First-principles data

PBEsol gives hexagonal InAlS3 in #194 (-0.5% [11-20] uniaxial strain) (remark: doubtful) an orientationally averaged electronic relative permittivity ε_r,∞ of 7.645 and a static refractive index n(0) averaged over directions of 2.765. HSE06@PBE gives MgZn2O3 in P-3m1 a theoretical bandgap of 3.75 eV. Measurements on MgZn2O3 (alloy, P63mc) find a band gap of 3.99 eV (film, optical transmission). PET-OMat-S (machine-learned potential) predicts that trigonal AgInB2C2 in #164 has a formation energy per atom of 0.36 eV/atom. MACE-MPA-0 (machine-learned potential) gives hexagonal IrPtAu2 in #187 a V/N of 16.4 Å³ per atom. r2SCAN gives rhombohedral LaBiAl2O6 in #146 a m_h* (harmonic average over directions) of 2.485 m0. PBE predicts that HfSi4C5 in R3m has a m_h* (harmonic average over directions) of 0.759 m0. PET-MAD-S 1.6+D3(BJ) (machine-learned potential) gives monoclinic HfSi5N8 in #6 (+2.4% biaxial strain parallel to (001)) a V/N of 11.6 Å³ per atom. PET-OMat-S (machine-learned potential) gives rhombohedral CdZnSe2 in #160 a formation energy per atom of -0.64 eV/atom. PET-OMat-S (machine-learned potential) predicts that trigonal Pb5Zn3S7Se in #156 has a V/N of 29.2 Å³ per atom. r2SCAN gives trigonal TiGeSi2O8 in #156 (P = 5 GPa) a m_h* (harmonic average over directions) of 1.845 m0. PBE predicts that tetragonal Pb3ZrTi2O9 in #99 (+1.2% biaxial strain parallel to (100)) has an electron effective mass m* of 1.01 m0. PBE gives D022 NbAl3 in I4/mmm a density of states within about 0.2 eV of the Fermi energy of 0.132 states/eV per atom. PBE+D3(BJ) predicts that hexagonal ZnO in #194 has a formation energy per atom of -1.16 eV/atom. In experiments on ZnO (zincite, P63mc), the formation enthalpy is -348 kJ/mol (298 K). MACE-MPA-0 (machine-learned potential) predicts that SrPbSn2O6 in Pmm2 has a bulk modulus of 119 GPa. LAK gives hexagonal MoB2 in #194 (under biaxial strain of +4.5% in the (11-20) plane, other dimensions fixed) a theoretical bandgap of 0.00 eV. When unstrained MoB2 (phase not stated) is measured, the band gap is 0 eV (a metal, no gap). PBEsol predicts that cubic TiSiO4 in #216 (sheared by +3.6% between the [110] and [001] axes) (remark: doubtful: it includes the strain energy of another functional's geometry) has a total energy per atom referenced to zero strain of 2.989 meV per atom. PBEsol predicts that Li2Cu2NCl in Immm (+0.5% biaxial strain in the (010) plane) (remark: doubtful) has a m_h* (harmonic average over directions) of 1.491 m0. PBE gives hexagonal ZrSiC2 in #186 an electron effective mass m* of 0.49 m0. RPBE gives cubic AgCl in #216 (uniaxial [110] strain of +3%, laterally clamped) a total energy per atom referenced to zero strain of 1.469 meV per atom and a uniaxial stress (+ tensile, − compressive) of 0.913 GPa. SevenNet-l3i5 (machine-learned potential) gives orthorhombic HfZrNb2O8 in #21 a minimum optical phonon frequency ω_min at the Γ point (imaginary modes negative) of 81.19 cm-1. LDA gives rhombohedral Fe3Co4 in #166 a formation energy per atom of 0.01 eV/atom. r2SCAN predicts that orthorhombic SnSi2Ge3 in #44 (+0.5% [001] uniaxial strain) has a total energy per atom referenced to zero strain of 0.153 meV per atom and a uniaxial stress (+ tensile, − compressive) of 0.508 GPa. PBEsol gives Zn4TeSe3 in P-43m a m_h* (harmonic average over directions) of 0.196 m0, a modulus of rigidity (Hill average) of 27.52 GPa, a polycrystalline Young's modulus (Hill) of 71.75 GPa, a c11 of 84.23 GPa and a c12 of 49.22 GPa. PBE+D3(BJ) predicts that trigonal WMoSe3Te in #156 has a theoretical lowest direct bandgap of 0.758 eV. HSE06 predicts that trigonal MgHgZnS3 in #156 (-1.6% biaxial strain parallel to (0001)) has a theoretical bandgap of 1.97 eV. rigid-ion Morse (force field) gives monoclinic ZrO2 in #14 a V/N of 11.8 Å³ per atom. In experiments on ZrO2 (P21/c), the volume is 11.72 Å³/atom (diffraction). rev-vdW-DF2 predicts that hexagonal NiBNP in #187 (+2.4% biaxial strain parallel to (0001)) (remark: doubtful) has a mean carrier speed at the Fermi energy of 2.698 10⁵ m/s. PBEsol gives orthorhombic FeNiH4 in #65 a formation energy per atom of 0.04 eV/atom. LDA predicts that cubic NbTe2 in #205 (remark: doubtful: it includes the strain energy of another functional's geometry) has a total energy relative to the octahedrally coordinated 1T polytype of 382.1 meV per atom. PBE+D3 predicts that tetragonal RbCuTe in #129 has a V/N of 29.4 Å³ per atom. GFN1-xTB (tight binding) gives rhombohedral In2Ga2As3Sb in #160 (+1.5% [0001] uniaxial strain) a total energy per atom referenced to zero strain of 1.449 meV per atom and a uniaxial stress (+ tensile, − compressive) of 1.181 GPa. PBE predicts that monoclinic Ru2PtNiGe4 in #6 (-0.8% biaxial strain parallel to (001)) has a distance from Ge to its farthest first-shell neighbor of 2.880 Å and an out-of-plane strain normal to (001) of 0.812 %.